Calculated properties

At the MACE-MPA-0 (machine-learned potential) level, Ge4Sn2SeTe5 (P3m1) shows a G$_{H}$ of 12.83 GPa, a Hill-averaged Young's modulus of 33.47 GPa, a C$_{11}$ of 65.16 GPa, a C$_{12}$ of 20.00 GPa, a C$_{13}$ of 20.28 GPa and a C$_{33}$ of 27.76 GPa.
According to hybrid DFT (HSE06), Al3 As1 In1 Sb3 (R3m, no. 160) has a C$_{13}$ of 29.60 GPa, a C$_{33}$ of 113.3 GPa, a C$_{44}$ of 27.68 GPa, a Voigt-Reuss-Hill Poisson ratio ν$_{VRH}$ of 0.263, a Vickers hardness predicted by an empirical model of 4.738 GPa and a longitudinal wave velocity of the polycrystalline aggregate of 4.631 km s⁻¹.
At the GW (G0W0 from r²SCAN) level, Al1 Ga2 N1 P2 (I$\bar{4}$m2, no. 119) shows a theoretical band gap of 1.67 eV.
At the DFT (r2SCAN) level, YMg2SbO6 (R3) shows a lowest zone-center optical phonon frequency (negative if imaginary) of 174.5 cm⁻¹, a direction-averaged optical dielectric constant of 3.542, a static refractive index n(0) averaged over directions of 1.882 and a refractive index difference n$_{e}$ − n$_{o}$ of -0.026.
At the r²SCAN+rVV10 level, the Ta-V-Fe compound Ta$_{2}$VFe$_{3}$ (R$\bar{3}$m, no. 166) (remark: doubtful) shows a density of electronic states g(E) within roughly 0.4 eV on either side of the Fermi level of 0.826 states/eV per atom, a DOS spin polarization near E$_{F}$ of 14.84 % and a highest spin magnetic moment among all atomic sites of 2.256 Bohr magnetons.
According to DFT (r2SCAN), InS (indium sulfide) (Pnnm, no. 58) (+0.5% biaxial strain in the (001) plane) has a strain-induced change in total energy of 0.335 meV per atom and a mean biaxial stress (tension positive) of 0.426 GPa.
According to DFT (PBEsol), Zr2NTe (P63/mmc) has a V/N of 17.1 Å3/atom.
According to HISS, AlIn3N4 (P-43m) has a V/N of 13.7 Å3/atom.
According to hybrid DFT (HSE06), LaYGa$_{2}$Ge$_{2}$ (lanthanum yttrium gallium germanide) (P$\bar{3}$m1, no. 164) (remark: doubtful: the cell's symmetry or starting geometry may have kept it from a lower structure) has a density of electronic states g(E) within roughly 0.2 eV on either side of the Fermi level of 0.182 states/eV per atom.
According to LDA (VWN), Ca$_{2}$LaN$_{2}$ (calcium lanthanum nitride) (R$\bar{3}$m, no. 166) has a density of electronic states g(E) within roughly 0.2 eV on either side of the Fermi level of 0.228 states/eV per atom.
At the HSEsol level, B2 NiMn (-0.8% uniaxial strain along [110]) shows a net spin moment of 2.50 μB per atom.
At the hybrid DFT (HSE06) level, dolomite CaMgC$_{2}$O$_{6}$ (R$\bar{3}$, no. 148) (+1% uniaxial strain along [0001]) shows a theoretical band gap of 7.17 eV.
According to SevenNet-0 (machine-learned potential), C2 Nb3 Si2 V1 (P3m1, no. 156) (remark: without LO-TO splitting) has a highest Γ-point phonon frequency of 588 cm⁻¹.
Experimentally, InNbO4 (P2/c) has a highest zone-centre phonon of 817 cm⁻¹ (powder, Raman spectroscopy). At the r²SCAN+D3(BJ) level, InNbO$_{4}$ (indium niobium oxide) (Pnc2, no. 30) (remark: without LO-TO splitting) shows a highest Γ-point phonon frequency of 842 cm⁻¹.
At the OFR2 level, Nb6RuIr (Pm-3) shows a V/N of 16.8 Å3/atom.
At the hybrid DFT (HSE06) level, LiRuF$_{6}$ (lithium ruthenium fluoride) (P312, no. 149) (+2% biaxial strain in the (11-20) plane) shows a net spin moment of 0.38 μB per atom.
According to CHGNet 0.3.0 (machine-learned potential), the Sc-Ni-Cu compound Sc$_{3}$NiCu$_{2}$ (Cmmm, no. 65) (at 8 GPa) has a V/N of 15.5 Å3/atom.
Measurements on Ca2Ta2O7 (monoclinic weberite polytype) find a static permittivity of 22.6 (ceramic, microwave frequency, corrected for porosity). At the DFT (PBEsol) level, Ca2Ta2O7 (C2/m) shows a static dielectric constant ε$_{0}$ of 9.6.
According to HISS, Ca3VO4 (P2/c) has a V/N of 12.6 Å3/atom.
According to DFT (PBEsol), La$_{2}$FeAlO$_{6}$ (lanthanum iron aluminum oxide) (I4/m, no. 87) (+3% biaxial strain in the (001) plane, other dimensions held) (remark: not the ground state; doubtful: two programs disagree under PBEsol) has a highest spin magnetic moment among all atomic sites of 3.872 Bohr magnetons and a strain-induced change in total energy of 23.67 meV per atom.
At the vdW-DF-C09 level, the Hf-Rh-Zn-Ga compound Hf$_{3}$Rh$_{6}$Zn$_{2}$Ga (Immm, no. 71) shows a theoretical band gap of 0.00 eV.
At the PBE0 level, Y$_{2}$GaAlN$_{4}$ (yttrium gallium aluminum nitride) (I$\bar{4}$, no. 82) shows a theoretical lowest direct bandgap of 4.725 eV.
According to DFT (r2SCAN), CuGa$_{3}$Bi$_{2}$Se$_{2}$ (copper gallium bismuth selenide) (P$\bar{4}$m2, no. 115) has a ρ of 6.582 g/cm³, a mean nearest-neighbor separation of 2.565 Å, an a-axis length of 4.273 Å, a lattice constant c of 11.73 Å and a ⟨d$_{NN}$⟩ (Bi site, 4-fold coordination) of 2.696 Å.
At the DFT (r2SCAN) level, In$_{4}$GaAlAs$_{6}$ (indium gallium aluminum arsenide) (P3m1, no. 156) shows a theoretical lowest direct bandgap of 0.255 eV.
At the DFT (PBEsol) level, the Ba-Sr-Au-Ga compound BaSrAuGa (R3m, no. 160) shows a bulk modulus B of 18 GPa.
At the DFT (PBEsol) level, ZrAuGa (P63/mmc) shows a heat of formation of -0.64 eV/atom.
At the HSE12s level, Ba$_{2}$Br$_{5}$ (barium bromide) (Ibam, no. 72) (-2.25% biaxial strain in the (001) plane) shows a theoretical band gap of 0.00 eV.
According to DFT (r2SCAN), Ca2 Cs4 S1 Te3 (Cm, no. 8) has a V/N of 47.4 Å3/atom.
According to DFT (r2SCAN), Sr$_{4}$Ti$_{3}$O$_{10}$ (strontium titanium oxide) (I4/mmm, no. 139) (+1% biaxial strain in the (001) plane) has a V/N of 12.8 Å3/atom.
According to DFT (PBEsol), Mg2Hg3STe4 (R3m) has a theoretical band gap of 0.00 eV.
At the DFT-LDA level, LiZrSe$_{2}$ (lithium zirconium selenide) (P$\bar{3}$m1, no. 164) (+1.5% uniaxial strain along [0001]) shows a theoretical band gap of 0.00 eV.
According to rVV10, HfTaW$_{4}$C$_{4}$ (hafnium tantalum tungsten carbide) (P2/m, no. 10) has a theoretical band gap of 0.00 eV.